{"compound": "Ba2MgAg7 intermetallic", "space_group": "No. 115", "method": "DFT-LDA", "near-Fermi-level density of states (DOS, window half-width ≈ 0.4 eV) [states/eV per atom]": 0.384}
{"compound": "Na2AuSn3 intermetallic", "space_group": "No. 194", "system": "Au(Na)^{0} center (6-fold site), 24-atom cell, from the pure elements", "method": "GGA-PBEsol", "defect formation energy [eV]": 1.21}
{"compound": "titanium antimonide (TiSb4)", "space_group": "No. 65", "method": "rMS-RPBEl", "V/N [Å³ per atom]": 26.6}
{"compound": "HfZrRuCo intermetallic", "space_group": "No. 216", "system": "(110) slab, 4.5 Å film", "method": "r2SCAN+SOC", "near-Fermi-level density of states (DOS, window half-width ≈ 0.2 eV) [states/eV per atom]": 0.828, "largest atomic spin magnetic moment [Bohr magnetons]": 1.085, "maximum magnitude of the site-projected orbital moment [Bohr magnetons]": 0.073}
{"compound": "BaSrPt2Sn6 intermetallic", "space_group": "No. 38", "method": "SevenNet-l3i5 (machine-learned potential)", "GH [GPa]": 10.70, "aggregate Young's modulus Y (VRH) [GPa]": 30.45, "ω_max(Γ) of the simulation cell [cm^-1]": 158.6, "excess enthalpy over a mechanical mixture of I4mm BaPtSn3 and I4mm SrPtSn3 [meV atom⁻¹]": 0.185, "Poisson's ratio (Voigt–Reuss–Hill average)": 0.423, "polycrystalline longitudinal elastic wave velocity vl [km s⁻¹]": 3.160}
{"compound": "SrZn5 intermetallic", "space_group": "No. 191", "method": "HISS", "near-Fermi-level density of states (DOS, window half-width ≈ 0.4 eV) [states/eV per atom]": 0.315}
{"compound": "Nb5Mn4Ru intermetallic", "space_group": "No. 123", "system": "Co(Ru) center, 1 in 4", "method": "GGA-PBEsol", "near-Fermi-level density of states (DOS, window half-width ≈ 0.4 eV) [states/eV per atom]": 0.669, "degree of spin polarisation around EF [%]": 2.03, "total spin moment per cell [Bohr magnetons]": 1.933, "largest atomic spin magnetic moment [Bohr magnetons]": 1.357}
{"compound": "ScAuGa intermetallic", "space_group": "No. 194", "method": "r²SCAN", "V/N [Å³ per atom]": 18.2}
{"compound": "calcium cobalt manganese germanide (CaCoMnGe2)", "space_group": "No. 119", "system": "(100) slab, 3.9 Å film", "method": "GGA-PBEsol", "E_vac − EF [eV]": 3.73}
{"compound": "titanium ruthenium germanide (TiRu4Ge3)", "space_group": "No. 139", "system": "(100) slab, 4.2 Å film", "method": "r²SCAN", "mean nearest-neighbor separation [Å]": 2.501, "slab thickness between the outermost nuclei [Å]": 2.468, "minimum interatomic distance [Å]": 2.493}
{"compound": "Sn3Ge2Se10", "space_group": "C2/m", "system": "sheet, 1 layer", "method": "r2SCAN+D3(BJ)", "mean nearest-neighbor separation [Å]": 2.615, "out-of-plane distance between the outermost atoms [Å]": 3.258, "a-axis lattice constant [Å]": 3.733, "lattice constant b [Å]": 32.28}
{"compound": "HfV intermetallic", "space_group": "No. 221", "method": "MS2", "remark": "doubtful: it includes the strain energy of another functional's geometry", "mixing enthalpy (reference states: V and Hf, both in space group Im-3m) [meV atom⁻¹]": -76.95}
{"compound": "monoclinic Y2O3", "system": "Sr(Y) center (site 2 of 3), 1 in 12", "method": "GGA-PBEsol", "substitution energy E_sub [eV]": 4.36}
{"compound": "yttrium platinum silicide (Y2PtSi3)", "space_group": "No. 69", "system": "Va(Y)^{0} center (next to 4 Pt and 8 Si), 24-atom cell", "method": "r²SCAN", "near-Fermi-level density of states (DOS, window half-width ≈ 0.4 eV) [states/eV per atom]": 0.304}
{"compound": "α-Sn", "system": "(311) slab, 9.9 Å film, hydrogen-capped", "method": "SCAN+rVV10", "surface energy γ relative to the bulk crystal and gas-phase H2 [J/m2]": 0.741}
{"compound": "Ti10Al3Sb3", "space_group": "P-62m", "system": "Sn substituting for Sb, 1 in 6", "method": "HSE", "near-Fermi-level density of states (DOS, window half-width ≈ 0.4 eV) [states/eV per atom]": 0.486}
{"compound": "strontium palladium germanide (SrPdGe3)", "space_group": "No. 107", "system": "Cu(Pd) center, 1 in 5", "method": "r2SCAN+SOC", "remark": "doubtful: it includes the strain energy of another functional's geometry", "substitution energy E_sub [eV]": 1.08}
{"compound": "IrPt8 intermetallic", "space_group": "No. 139", "system": "(100) slab, 8.3 Å film", "method": "HSE", "remark": "doubtful: it includes the strain energy of another functional's geometry", "surface energy γ [J/m2]": 2.08}
{"compound": "potassium zinc hydride (K3ZnH5)", "space_group": "No. 140", "method": "PET-OMAD-S (machine-learned potential)", "V/N [Å³ per atom]": 16.7, "measured": "volume = 17.83 Å³/atom (diffraction)"}
{"compound": "BeZn2S3", "space_group": "Imm2", "method": "GGA-PBEsol", "electron effective mass [m0]": 0.23}
{"compound": "Ti2WNi intermetallic", "space_group": "No. 123", "system": "(110) slab, 6.6 Å film", "method": "DFT-LDA", "E_vac − EF [eV]": 4.29}
{"compound": "rubidium scandium indium chloride (RbScIn2Cl6)", "space_group": "No. 146", "system": "Va(Rb)^{0} center, 40-atom cell", "method": "GGA-PBEsol", "average displacement of first-nearest-neighbor atoms away from the defect site [Å]": -0.027, "largest host-atom relaxation distance [Å]": 0.676}
{"compound": "SrPd2Ga3 intermetallic", "space_group": "No. 191", "method": "r²SCAN", "near-Fermi-level density of states (DOS, window half-width ≈ 0.4 eV) [states/eV per atom]": 0.452}
{"compound": "Ga2B5N6P", "space_group": "No. 160", "method": "HSE", "formation enthalpy [eV per atom]": -0.47}
{"compound": "Co5Pd", "space_group": "P4/mmm", "system": "(110) surface, 3.6 Å film", "method": "AM05", "remark": "doubtful", "degree of spin polarisation around EF [%]": -76.33}
{"compound": "Cs2ThBr5I", "space_group": "No. 107", "system": "H(i)^{0} center, 36-atom cell, from the pure elements", "method": "r²SCAN", "defect formation energy [eV]": 2.29}
{"compound": "sodium thallium oxide (NaTlO2)", "space_group": "No. 141", "method": "r2SCAN+D3(BJ)", "calculated band gap [eV]": 1.04}
{"compound": "iron silicide (Fe11Si5)", "space_group": "No. 221", "system": "Ge(Si) center (site 2 of 3), 1 in 10", "method": "DFT-LDA", "remark": "doubtful: the average over energy may be far from the value at the Fermi level itself, and can even change the other way", "degree of spin polarisation around EF [%]": 23.19}
{"compound": "SrPdAuAs2", "system": "(100) film, about 9 Å thick (on the ordered crystal's own axes), with Cu for the outermost Au", "method": "HISS+SOC", "calculated band gap [eV]": 0.00}
{"compound": "FeNi4Al intermetallic", "space_group": "No. 12", "system": "(100) slab, 7.6 Å film", "method": "HSE", "remark": "doubtful", "E_vac − EF [eV]": 3.95}
{"compound": "LaAgOSe", "space_group": "No. 129", "system": "(100) slab, 8.2 Å film", "method": "r2SCAN+D4", "electron affinity χ [eV]": 2.43}
{"compound": "LaCuZnGa2", "space_group": "I-4m2", "system": "neutral Ga vacancy, 25-atom cell, from the pure elements", "method": "r²SCAN", "defect formation energy [eV]": 2.11}